Calculated properties

formula; space group; case; functional; atomic volume [Å³/atom]; experimental value
Ca-La-Pr-Zn compound CaLaPrZn; I4/mmm, tetragonal; -; MACE-MPA-0 (machine-learned potential); 33; -
MnHgCl2; C2/m; -; GGA-PBEsol; 26; -
YCu3Sb2; P-3m1; -; HSE; 19; -
Ta-Pd-In compound TaPd2In; P4/mmm, tetragonal; -; HSE; 17; -
CdCN2 (cadmium cyanamide); R-3m, rhombohedral; [1-100] axis strained uniaxially by +0.75%; r²SCAN; 13; unstrained CdCN2 (R-3m): volume 13.10 Å³/atom (diffraction)
RbAgSiF6; P312; -; AM05; 18; -
HgILaO6; P312, trigonal; -; r²SCAN+D3(BJ); 15; -
Mo-W compound MoW3; Immm, orthorhombic; biaxial ε∥ = +2%, (010) plane; optB88-vdW; 16; -